Computed values

formula	symmetry	theory	bulk modulus B [GPa]	measured
MoB2	I41/amd	r²SCAN	326	MoB2 (R-3m): bulk modulus = 296 GPa (powder, synchrotron XRD in diamond anvil cell)
ZrScLaBaO6	P21	r²SCAN	158	-
Al5BO5	P3	r²SCAN	127	-
MgZn2BeTe4	I-4	r²SCAN	48	-
PdCs2C2	P-3m1	r²SCAN+rVV10	34	-
Nb3TaNi4Sb4O24	P2	r²SCAN+U	196	-
Ti5Al2Ga2CaN10	P3m1	r²SCAN	230	-
Bi2OS2	P4/nmm	r²SCAN	65	-
ZnSr4Si7	P3m1	r²SCAN	55	-
Al15HoCa4	R-3m	GGA-PBEsol	66	-
Cu2CdGeTe2S2	C2	r²SCAN	62	-
SnRuMn	F-43m	r²SCAN	121	-
Cu2O	C2/m	r²SCAN+U	89	Cu2O (Pn-3m): bulk modulus = 105 GPa
CaCo2O4	P2/m	r²SCAN	165	-
Pb2AgLi3Te4	P-3m1	r²SCAN+rVV10	39	-
Ga2AlO4	C2/m	r²SCAN	102	-